Calculated properties

With PBE, we obtain for BaRhSn (P4/nmm, tetragonal) an average volume per atom of 29.5 Å^3/atom.
With r2SCAN+rVV10, we obtain for LiSnSbSe3 (P3m1, trigonal) an average volume per atom of 24.4 Å^3/atom.
Calculations on Li10Zn2O7 (Amm2, orthorhombic) with r2SCAN yield an average volume per atom of 9.1 Å^3/atom.
Calculations on ThAl3 (P63/mmc) with r2SCAN yield an average volume per atom of 21.2 Å^3/atom.
With r2SCAN, we obtain for Heusler Co2TiAl an average volume per atom of 12.3 Å^3/atom.
Calculations on NaNi2TeO6 (C2221) with r2SCAN+U yield an average volume per atom of 13.0 Å^3/atom.
With r2SCAN, we obtain for LaBiSb4 (P21/m, monoclinic) an average volume per atom of 32.5 Å^3/atom.
Calculations on CrSeF (Cm) with PBE yield an average volume per atom of 17.6 Å^3/atom.
Calculations on CsYbBr3 (Pnma, orthorhombic) with r2SCAN+rVV10 yield an average volume per atom of 35.9 Å^3/atom.
With r2SCAN+U, we obtain for Sr2FeO3Br (P4/nmm) an average volume per atom of 17.2 Å^3/atom. Measurements on it find a volume of 16.72 Å³/atom (diffraction).
With r2SCAN, we obtain for K5Au9 (R3m, rhombohedral) an average volume per atom of 24.3 Å^3/atom.
With r2SCAN, we obtain for Li2CdHfS4 (Pmn21, orthorhombic) an average volume per atom of 23.1 Å^3/atom.
With r2SCAN, we obtain for ScMnAl (Imma, orthorhombic) an average volume per atom of 17.6 Å^3/atom.
With r2SCAN, we obtain for V3BrCl5 (Cm, monoclinic) an average volume per atom of 21.8 Å^3/atom.
Calculations on NbMo2O8 (Cm, monoclinic) with r2SCAN yield an average volume per atom of 13.8 Å^3/atom.
Calculations on Ba2SrI6 (P-6, hexagonal) with r2SCAN+rVV10 yield an average volume per atom of 40.4 Å^3/atom.
Calculations on Tl2InBr3 (Cmcm, orthorhombic) with r2SCAN+rVV10 yield an average volume per atom of 32.3 Å^3/atom.
Calculations on Zr(TeO3)2 (P21/c, monoclinic) with PBE yield an average volume per atom of 19.4 Å^3/atom.
Calculations on EuCrO2 (P4/mmm, tetragonal) with HSE06 yield an average volume per atom of 13.5 Å^3/atom.
Calculations on PuVO3 (Pnma) with r2SCAN+U yield an average volume per atom of 11.8 Å^3/atom.
With r2SCAN+rVV10, we obtain for Na2CrCl4 (C2/m) an average volume per atom of 23.5 Å^3/atom. Experimentally, Na2CrCl4 (P21/c) has a volume of 22.69 Å³/atom (diffraction).
With r2SCAN, we obtain for VPd2Be2 (P4mm, tetragonal) an average volume per atom of 11.8 Å^3/atom.
With HSEsol, we obtain for Mg3Hf2O7 (P-1, triclinic) an average volume per atom of 12.5 Å^3/atom.
With r2SCAN, we obtain for SrEuGe2 (Amm2, orthorhombic) an average volume per atom of 27.6 Å^3/atom.